| crystal | symmetry | case | functional | remark | result | observed |
|---|---|---|---|---|---|---|
| SrSc2ZrO6 | P4/mmm, #123 | - | SevenNet-0+D3(BJ) (machine-learned potential) | - | heat of formation -2.99 eV atom⁻¹ | - |
| TaGaF5 | Immm, #71 | - | LDA | doubtful: it relaxed to a cell whose proportions differ from the given one's by over 8% | electronic DOS in a window of about ±0.2 eV centered on the Fermi energy 0.587 states/eV per atom | - |
| Fe6Co | C2/m, #12 | - | MEAM (force field) | - | G_VRH 80.96 GPa; E_Hill 211.9 GPa | - |
| bcc indium | - | - | PET-OMat-S (machine-learned potential) | - | atomic volume 27.7 Å3/atom | In (I4/mmm): volume 26.02 Å³/atom (diffraction) |
| copper gallium oxide | P3m1, #156 | - | GGA-PBE | - | crystallographic density Dx 5.463 g cm⁻³; mean nearest-neighbor separation 1.925 Å; unit-cell edge length a 3.246 Å; lattice parameter c 5.506 Å; ⟨d⟩ from the Cu site to its 4 NNs 2.079 Å | CuGaO2 (R-3m): density 6.034 g/cm³ (X-ray) |
| calcite-type scandium borate | - | - | GGA-PBEsol | - | atomic volume 10.0 Å3/atom | volume 9.93 Å³/atom (diffraction) |
| pyrite-type PdS2 | Pa-3 | - | GGA-PBEsol | - | atomic volume 16.7 Å3/atom | PdS2 (Pbca): volume 18.99 Å³/atom (diffraction) |
| GeSiP2 | Cm, #8 | (010) biaxial strain, ε = +3% | GGA-PBEsol | - | unit-cell edge length a 6.709 Å; lattice parameter b 3.422 Å; lattice parameter c 6.731 Å; crystallographic density Dx 3.880 g cm⁻³; mean nearest-neighbor separation 2.379 Å; minimum distance from Si to its nearest neighbors 2.347 Å | - |
| VFeP | Pnma, #62 | - | GGA-PBE | - | unit-cell edge length a 5.884 Å; lattice parameter b 3.491 Å; lattice parameter c 6.683 Å | - |
| Ca3In | Fm-3m | +0.75% biaxial strain in the (111) plane | GGA-PBEsol | - | wavenumber of the lowest-lying optical phonon at the Brillouin zone centre (negative if imaginary) 80.49 1/cm | - |
| W2MoGeSi5 | Cm, #8 | - | LDA | doubtful: it includes the strain energy of another functional's geometry | heat of formation -0.40 eV atom⁻¹ | - |
| cubic cerium dioxide | - | (111) biaxial strain, ε = +1.5% | LAK | - | strain energy 3.343 meV/atom; mean in-plane stress σ∥ (positive = tensile) 2.858 GPa | - |
| MoReS3Se | Pmm2, #25 | (010) biaxial strain, ε = -2.4% | SCAN | - | electronic DOS in a window of about ±0.4 eV centered on the Fermi energy 0.370 states/eV per atom | - |
| CaAl2TiO6 | I-42m, #121 | - | GGA-PBE | - | atomic volume 9.7 Å3/atom | - |
| LuTiSi | P4/nmm, #129 | - | GGA-PBE | - | unit-cell edge length a 3.980 Å; lattice parameter c 7.400 Å; crystallographic density Dx 7.110 g cm⁻³; mean nearest-neighbor separation 2.769 Å | a = 3.974 Å (powder X-ray diffraction) |
| HfSn3O8 | I-42m, #121 | 2.5 GPa | PET-MAD-S 1.6 (machine-learned potential) | - | atomic volume 11.2 Å3/atom | - |
| BP | P63/mmc | - | optB88-vdW | - | atomic volume 16.2 Å3/atom | BP (F-43m): volume 11.68 Å³/atom (diffraction) |
| Sn6S3Se2Te | P2/m | - | GGA-PBEsol | - | ⟨d⟩ from the Sn site to its 6 NNs 2.959 Å | - |
| Cs2CaZnBr6 | Fm-3m | - | HSE06@PBE | - | calculated bandgap energy 3.66 eV | - |
| SiGe | P2_1/m, #11 | - | GGA-PBEsol | - | atomic volume 21.3 Å3/atom | - |
| HfSSe | P63mc | - | PBE+D3(BJ) | - | crystallographic density Dx 7.047 g cm⁻³; mean nearest-neighbor separation 2.595 Å; unit-cell edge length a 3.567 Å; lattice parameter c 12.38 Å; ⟨d⟩ from the Hf site to its 6 NNs 2.620 Å | - |
| silicon carbide | R3m, #160 | - | AM05 | - | electronic DOS in a window of about ±0.2 eV centered on the Fermi energy 0.140 states/eV per atom | - |
| lithium carbonate | C2/c, #15 | - | GGA-PBE | - | crystallographic density Dx 2.261 g cm⁻³; mean nearest-neighbor separation 1.554 Å; unit-cell edge length a 4.872 Å; lattice parameter b 8.669 Å; lattice parameter c 5.333 Å; conventional-cell β 105.5 ° | density 2.11 g/cm³ (273 K), a = 8.345, b = 4.975, c = 6.16 Å (4 K, neutron powder diffraction, on the paper's own axes) |
| Zr3TiO8 | I-42m | +2% biaxial strain in the (001) plane | GGA-PBE | - | calculated bandgap energy 3.28 eV | - |
| cubic perovskite SrNbO3 | Pm-3m, #221 | -3% strain along [001], no Poisson relaxation | GGA-PBE | - | electronic DOS in a window of about ±0.2 eV centered on the Fermi energy 0.224 states/eV per atom | - |
| MgSiAs2O8 | Amm2, #38 | under uniaxial strain of +1% in the [010] direction | PET-MAD-S 1.6 (machine-learned potential) | - | strain energy 0.926 meV/atom; uniaxial stress σ (positive in tension) 2.695 GPa | - |
| antifluorite lithia | - | (111) biaxial strain, ε = -1.6% | MACE-MPA-0+D3(BJ) (machine-learned potential) | - | atomic volume 7.8 Å3/atom | unstrained Li2O (Fm-3m): volume 8.26 Å³/atom (diffraction) |
| HfZrTi2N4 | Pmmm, #47 | - | GGA-PBEsol | - | heat of formation -1.91 eV atom⁻¹ | - |
| ScAlN2 | R-3m, #166 | - | PET-MAD-S 1.6+D3(BJ) (machine-learned potential) | - | atomic volume 9.6 Å3/atom | - |
| L10 NiFe | P4/mmm, #123 | input structure in space group P4/mmm | GGA-PBEsol | doubtful: it includes the strain energy of another functional's geometry | total-energy difference E − E_P4mm -25.23 meV/atom | - |
| δ-titanium dihydride | Fm-3m, #225 | - | GGA-PBEsol | without LO-TO splitting | highest Γ-point phonon frequency 1313 1/cm | - |
| PbAl2HfO6 | P4/mmm, #123 | 6 GPa | HSE06@PBE | - | calculated minimum direct band gap 4.133 eV | - |